[LDA] cubic In1 Mg1 Sc1 Zn1(110) in F-43m, 21.6 Å thick (remark: doubtful): N(E) within ~0.2 eV of EF = 0.404 states/eV per atom
[PBEsol+SOC] tetragonal B2 Ba1 Ir2(101) in I4/mmm, 7.4 Å thick: N(E) within ~0.2 eV of EF = 0.511 states/eV per atom
[PBEsol] rhombohedral Cr3 Si2 Ti3 in R32: enthalpy of formation = -0.42 eV per atom
[PET-OMat-S+D3(BJ) (machine-learned potential)] chalcopyrite CdSiSb2: enthalpy of formation = 0.15 eV per atom
[PBEsol] tetragonal Cu1 Sb2 U1(101) in P4/nmm, 11.7 Å thick: E_vac − EF = 4.39 eV
[LDA] monoclinic Cd2 Mg3 O8 Zn3 in Cm, neutral V_Mg defect (site 1 of 3), 32-atom cell, chemical potentials of the pure elements (remark: doubtful: it includes the strain energy of another functional's geometry): E_f = 8.78 eV
[MGGAC] orthorhombic Ir1 Mg1 P1(100) in Pnma, 6.4 Å thick: E_vac − EF = 4.48 eV
[TPSS] yuanjiangite (AuSn), Ti_Sn defect, doped with 12.5% titanium: N(E) within ~0.4 eV of EF = 0.536 states/eV per atom
[r2SCAN] 3R-silver indium oxide: average volume per atom = 14.8 A^3/atom [lab value: volume 14.63 Å³/atom (diffraction)]
[HSE06] trigonal ordered WSe0.75Te1.25 in P3m1, Sb_Te defect (site 3 of 5), site fraction 1/15: calculated energy of the lowest unoccupied state relative to the highest occupied state = 0.000 eV
[PBEsol+DMFT] Mo2O3, (10-11) film, about 10 Å thick: maximum dynamically screened moment of a d shell in the paramagnetic state = 0.480 μB, highest instantaneous on-site magnetic moment of the d electrons = 1.712 μB, mass enhancement m*/m = 1.467
[SOGGA] rhombohedral Hg1 Mn1 Te2 in R-3m, Ga_Hg defect, site fraction 1/7 (remark: doubtful: it includes the strain energy of another functional's geometry): substitution energy = 0.21 eV
[PET-OMat-S (machine-learned potential)] cubic Ni4 Pd1 V1 in F-43m, neutral v_V defect, 24-atom cell, chemical potentials of the pure elements: E_f = 3.23 eV
[TM] tetragonal V1 W2(001) in I4/mmm, 9.2 Å thick: calculated band gap = 0.00 eV
[r2SCAN] trigonal Ba2 F6 Ni1 in P-3m1: average volume per atom = 14.3 A^3/atom
[HSE06+D3(BJ)] rhombohedral Se1 Te2 in R3m, 2D sheet, 2 layers thick: calculated band gap = 0.67 eV
[HSE06] hexagonal Ba1 Rh6 Si4 in P-6m2: enthalpy of formation = -0.99 eV per atom
[r2SCAN] trigonal Se3 Sn2 Sr1(10-10) in P-3m1, 3.7 Å thick: ionisation energy = 4.81 eV
[r2SCAN] tetragonal Au1 Pt5(110) in P4/mmm, 5.9 Å thick: average nearest-neighbor distance = 2.738 angstrom, vertical distance between the film's topmost and bottommost nuclei = 4.293 angstrom, minimum nearest-neighbour distance = 2.697 angstrom
[PBEsol] orthorhombic Ca1 Cu2 O3 in Pmmn, Mg_Ca defect, site fraction 1/8: N(E) within ~0.4 eV of EF = 0.285 states/eV per atom
[SevenNet-l3i5 (machine-learned potential)] monoclinic O4 Ru1 Y1(001) in P21/c, 7.2 Å thick: surface formation energy = 0.96 J m⁻²
[r2SCAN] monoclinic Ba5 Sb4 in P21/c, K_Ba defect (site 1 of 3), site fraction 1/20: calculated largest gap near EF = 0.471 eV, calculated energy of the lowest unoccupied state relative to the highest occupied state = 0.000 eV
[r2SCAN+SOC] cubic Ge1 V6 W1 in Pm-3, neutral v_Ge defect, 32 atoms per supercell: N(E) within ~0.4 eV of EF = 1.041 states/eV per atom
[r2SCAN+D3(BJ)] monoclinic Mo2 Re1 S5 Te1 in Cm: a = 17.01 angstrom, b-axis lattice constant = 3.207 angstrom, length of lattice vector c = 6.589 angstrom, mass density = 6.386 g/cm^3, average nearest-neighbor distance = 2.411 angstrom, interaxial angle β in the conventional cell = 105.5 °
[LDA] Ag1 Au4 Pd4, (100)-oriented slab, film thickness ~8 Å, plane indexed on the ordered lattice, Cu replacing the outermost Au atoms: E_vac − EF = 5.12 eV
[PBEsol] rhombohedral Bi in R-3m, Sb substituting for Bi, 1 in 32 (remark: doubtful): N(E) within ~0.4 eV of EF = 0.248 states/eV per atom
[mBEEF] trigonal Mg2 Mn1 Pd3 in P-3m1 (remark: not the ground state): N(E) within ~0.4 eV of EF = 0.402 states/eV per atom, spin polarization near EF = -15.70 %, largest on-site spin moment = 4.216 μB
[PBEsol] CeNiBi in F-43m: a = 6.498 angstrom, mass density = 9.873 g/cm^3, average nearest-neighbor distance = 2.814 angstrom, mean nearest-neighbour (NN) distance of cerium for a coordination number of 4 = 2.814 angstrom
[r2SCAN+SOC] tetragonal Au2 Ir1 Mg3 in P4/mmm, Cd_Mg defect (next to 4 Au, 4 Ir and 6 Mg), site fraction 1/12: N(E) within ~0.4 eV of EF = 0.306 states/eV per atom
[r2SCAN] Nb4CrN5 in I4/m: polycrystalline shear wave velocity = 4.058 km s⁻¹, Debye temperature from elastic wave velocities = 618.8 K
[r2SCAN] orthorhombic K1 Li2 Sb1 in Pmmn: CBM effective mass = 0.30 m_e
[PET-OMAD-S (machine-learned potential)] monoclinic Au3 Cu1 Mg1 in C2/c, Li_Mg defect, site fraction 1/6: substitution energy = 0.23 eV